Q: What does DFT-PBEsol give for rhombohedral ZrSnGeSi₃N₈ (R3m, No. 160)?
A: The volume per atom is 10.3 Å3/atom.

Task: estimate the DFT-PBEsol result for rhombohedral Li₂TaNbO₆ (R3, No. 146).
Answer: volume per atom 10.5 Å3/atom

Task: estimate the r²SCAN+rVV10 result for tetragonal CdHgTe₂ (P4/mmm, No. 123).
Answer: volume per atom 27.8 Å3/atom

Q: What does DFT-PBE give for hexagonal CaPd₅ (P6/mmm, No. 191)?
A: The volume per atom is 18.6 Å3/atom.
In experiments on CaPd5 (P6/mmm), the volume is 16.15 Å³/atom (diffraction).

Q: What does PET-OMAD-S (machine-learned potential) give for monoclinic RbYAg₈ (C2/m, No. 12)?
A: The volume per atom is 21.5 Å3/atom.

Q: What does PET-OMat-S (machine-learned potential) give for Ni3Cu4 (C2/m) (+1.5% uniaxial strain along [010])?
A: The volume per atom is 11.3 Å3/atom.

Q: What does DFT (r2SCAN) give for hexagonal LaIr₃Ge₂ (P6/mmm, No. 191) (+3% axial strain in the [11̄00] direction)?
A: The volume per atom is 18.0 Å3/atom.

Q: What does DFT (LDA) give for rhombohedral Pb₂SSe (R3̄m, No. 166)?
A: The volume per atom is 26.4 Å3/atom.

Task: estimate the EAM (force field) result for tetragonal Al₂Cu (I4/mmm, No. 139) (pressure: 9 GPa).
Answer: volume per atom 12.8 Å3/atom
In experiments on Al2Cu (I4/mcm) at ambient pressure, the volume is 14.96 Å³/atom (diffraction).

Task: estimate the DFT-PBEsol result for MnFe3Ni3Co (Pmm2) (at 3 GPa).
Answer: volume per atom 10.8 Å3/atom

Task: estimate the DFT-PBE result for monoclinic Ba₂Sb₂O₅ (P2₁/c, No. 14) (+1% equibiaxial strain in (001)).
Answer: volume per atom 18.7 Å3/atom

Q: What does DFT (LDA) give for Pt2Ga (P-62m)?
A: The volume per atom is 14.5 Å3/atom.
Experimentally, Pt2Ga (Pmma) has a volume of 14.67 Å³/atom (diffraction).

Task: estimate the DFT (LDA) result for Al2PAs (P-4m2).
Answer: volume per atom 21.1 Å3/atom

Task: estimate the DFT-PBE result for tetragonal Fe₄Co₃Pt (P4/mmm, No. 123) (+1% equibiaxial strain in (100)).
Answer: volume per atom 12.2 Å3/atom

Task: estimate the DFT-PBE result for orthorhombic IrNiGe₂ (Pmn2₁, No. 31).
Answer: volume per atom 15.0 Å3/atom

Q: What does SevenNet-l3i5 (machine-learned potential) give for orthorhombic NbIr (Pmma, No. 51)?
A: The volume per atom is 16.3 Å3/atom.
Experiment gives NbIr (P4/mmm) a volume of 15.68 Å³/atom (diffraction).

Q: What does DFT-PBE give for tetragonal CdCuO₂ (P4̄m2, No. 115)?
A: The volume per atom is 12.2 Å3/atom.

Task: estimate the PET-OMAD-S+D3(BJ) (machine-learned potential) result for trigonal W₂Mo₂SSe₇ (P3m1, No. 156).
Answer: volume per atom 18.4 Å3/atom

Task: estimate the SevenNet-l3i5 (machine-learned potential) result for rhombohedral ScGaO₃ (R32, No. 155) (+2.4% equibiaxial strain in (0001)).
Answer: volume per atom 11.3 Å3/atom

Task: estimate the DFT (r2SCAN) result for orthorhombic Pb₃Si₅ (Pmm2, No. 25) (-1% axial strain in the [100] direction).
Answer: volume per atom 26.8 Å3/atom

Q: What does revPBE give for PbSrRu2O6 (Imm2)?
A: The volume per atom is 12.9 Å3/atom.

Q: What does PBE+D3(BJ) give for monoclinic K₄AgAuBi₂ (C2/m, No. 12) (-1% equibiaxial strain in (100))?
A: The volume per atom is 33.8 Å3/atom.

Q: What does PET-MAD-S 1.6+D3(BJ) (machine-learned potential) give for monoclinic InGa₃Se₄ (Cm, No. 8)?
A: The volume per atom is 25.6 Å3/atom.

Task: estimate the PET-MAD-S 1.6 (machine-learned potential) result for tetragonal Ge₂SeTe (P4/mmm, No. 123) (pressure: 0.5 GPa).
Answer: volume per atom 24.4 Å3/atom